RhV2C [R-3m] was studied in LDA (remark: doubtful: it includes the strain energy of another functional's geometry), where its ΔEf equals -0.52 eV per atom.
Within DSH, Sr2AgO2Br [R-3m] is found to have a calculated Eg of 5.39 eV.
Within r2SCAN, cubic spinel V2MgO4 (-0.8% uniaxial strain along [001]) (remark: not the ground state) is found to have an electronic DOS in a window of about ±0.4 eV centered on the Fermi energy of 0.507 states/eV per atom, a spin polarisation near the Fermi level of 99.58 %, a largest single-site spin moment (m_max) of 1.646 μB, a total energy per atom referenced to zero strain of 0.064 meV atom⁻¹ and a stress along the uniaxial loading direction (positive for tension) of -0.029 GPa. Measurements on V2MgO4 (Fd-3m) find an ordered moment of 0.47 μB (for V, the component along c, at a low temperature, by neutron diffraction, on a single crystal).
Within r2SCAN+SOC, In2Bi2S5O [P1] (-1.5% biaxial strain in the (010) plane) is found to have a volume of 23.2 A^3/atom.
2H-Au (+1% uniaxial strain along [11-20]) was studied in HSE06 (remark: doubtful: the k-mesh, or the interpolation on it, may be too coarse), where its total energy per atom referenced to zero strain equals -0.866 meV atom⁻¹ and its stress along the uniaxial loading direction (positive for tension) equals -0.044 GPa.
Na2Se5 [C2/m] (on the lattice of Na2Te5) was studied in PBEsol, where its lowest zone-center optical phonon frequency (negative if imaginary) equals -61.97 cm⁻¹.
Within r2SCAN, Hf3MgP4 [Pm-3m] is found to have a lowest zone-center optical phonon frequency (negative if imaginary) of 74.42 cm⁻¹.
Within r2SCAN, Al3Ru2 [I4/mmm] (+1% uniaxial strain along [100]) is found to have a c-axis length of 14.23 Å, a volumetric mass density of 6.924 g/cm3, an average nearest-neighbor distance of 2.545 Å, a shortest Al–neighbor distance in the first coordination shell of 2.517 Å, a longest Al bond length in the first coordination shell of 3.109 Å and a strain averaged over the two transverse directions of -0.278 %.
Nb2HfCN2 [Immm] was studied in r2SCAN+SOC, where its electronic DOS in a window of about ±0.2 eV centered on the Fermi energy equals 0.365 states/eV per atom.
PdAgMn4Nb6 [I4/mmm] was studied in WC (remark: doubtful: it includes the strain energy of another functional's geometry), where its enthalpy of mixing ΔH_mix from the P4/mmm end members Nb3Mn2Pd and Nb3Mn2Ag equals 3.602 meV atom⁻¹.
In4N2PSb [P3m1] was studied in r2SCAN, where its volume equals 22.1 A^3/atom.
Within r2SCAN, bronze-phase TiO2 is found to have a lowest zone-center optical phonon frequency (negative if imaginary) of 126.3 cm⁻¹, an average high-frequency dielectric constant of 5.532 and a mean long-wavelength refractive index of 2.352. Measurements on TiO2 (anatase, I41/amd) find a refractive index of 2.6 (at 589 nm, natural mineral). Measurements on TiO2 (rutile, P42/mnm) find an electronic permittivity of 7.33 (low temperature).
Within HLE16, Zn2Cd3Se2Te3 [Imm2] is found to have an average high-frequency dielectric constant of 5.891 and a mean long-wavelength refractive index of 2.427.
Within LDA, NaCaCdSb [F-43m] is found to have a volume of 24.8 A^3/atom.
Within HSE06, α-GeS is found to have a calculated Eg of 1.75 eV. When GeS (Pnma) is measured, the band gap is 1.74 eV (orthorhombic, 4.2 K).
Within r2SCAN, AgSc2P2O [C2/m] is found to have an avg. 1NN shell distance (Sc site) of 2.120 Å.
W2VN3 [Cm] was studied in r2SCAN, where its λe-ph equals 0.755 and its 300 K electron mean free path equals 3.865 nm.
GaNiFeMn [F-43m] (at 5 GPa) was studied in PBEsol, where its volume equals 11.1 A^3/atom.
Pb3SnSe3S [Cm] was studied in r2SCAN (remark: doubtful: the cells may differ in a second way, such as a distortion that only some of them made, so their differences needn't come from the stated change), where its harmonic mean of the directional hole effective masses equals 0.130 mₑ.
Within HSE06, FeNb2 [P-3m1] (at 2.5 GPa) (remark: without LO-TO splitting) is found to have a highest optical phonon frequency at Γ of 265 cm⁻¹.
Within MACE-MPA-0+D3(BJ) (machine-learned potential), ScAcTeO6 [P312] (remark: without LO-TO splitting) is found to have a highest optical phonon frequency at Γ of 681 cm⁻¹.
ordered In0.2Al0.8P [I-4] was studied in HISS+SOC (remark: without LO-TO splitting), where its highest optical phonon frequency at Γ equals 454 cm⁻¹.
Ag5Hf [P4/mmm] (+2% biaxial strain in the (001) plane) was studied in MACE-MPA-0 (machine-learned potential), where its lowest zone-center optical phonon frequency (negative if imaginary) equals 57.81 cm⁻¹.
Within PET-OMat-S+D3(BJ) (machine-learned potential), Zn7HgS6Te2 [P3m1] (+2% biaxial strain in the (0001) plane) is found to have a directionally averaged lattice thermal conductivity κL at 300 K of 3.016 W/mK, a κ_lat ⊥ c at 300 K of 3.752 W/mK, a κL along the c axis at 300 K of 1.545 W/mK and a Tr(κL)/3 at 300 K with zero isotopic mass variance of 3.075 W/mK.
InTe [Immm] was studied in LDA, where its volume equals 28.3 A^3/atom. In experiments on InTe (Fm-3m), the volume is 29.22 Å³/atom (diffraction).
Zn2MgSb2 [C2/m] was studied in mTASK (remark: doubtful: the gap is so narrow that the bands may be crossed or inverted), where its calculated Eg equals 0.14 eV.
Within r2SCAN+SOC, Zn3GeN [Pm-3m] is found to have a calculated Eg of 0.00 eV.
Ca2PtH4 [I4/mmm] was studied in r2SCAN, where its ΔEf equals -0.71 eV per atom.
Within r2SCAN, GaIn2PAs2 [Imm2] is found to have a calculated Eg of 0.48 eV.
Within WC, TaAlBa2O6 [Fm-3m] is found to have a me* of 0.84 mₑ.
Within r2SCAN+D3(BJ), HfSe2BrCl [P1] is found to have a volumetric mass density of 5.646 g/cm3, an average nearest-neighbor distance of 2.500 Å, a unit-cell parameter a of 6.578 Å, a unit cell dimension b of 6.950 Å, a c-axis length of 7.286 Å and an average distance d_avg from Cl to the 2 nearest atoms of 2.612 Å.
lonsdaleite Si (+2% biaxial strain in the (11-20) plane) was studied in PET-OMAD-S (machine-learned potential), where its lowest zone-center optical phonon frequency (negative if imaginary) equals 99.93 cm⁻¹.